formula & space group & case & experimental value & method & remark & electron affinity [eV] \\
\hline
In$_{3}$AlGa$_{2}$S$_{6}$ & - & 2D sheet & - & PBE & doubtful & 4.28 \\
ordered Mg$_{0.5}$Zn$_{0.5}$Se & No. 156 & (11$\bar{2}$0)-oriented surface, 10.2 Å thick layer & - & LDA & - & 4.03 \\
zinc-blende gallium phosphide & No. 216 & (1 1 0)-oriented surface, 15.4 Å thick layer & electron affinity = 3.74 eV ((110) face, photoemission ionisation energy less the band gap) & MS2 & - & 4.25 \\
β-tin nitride & No. 176 & (0001)-oriented surface, 8.7 Å thick layer & - & SCAN & - & 5.84 \\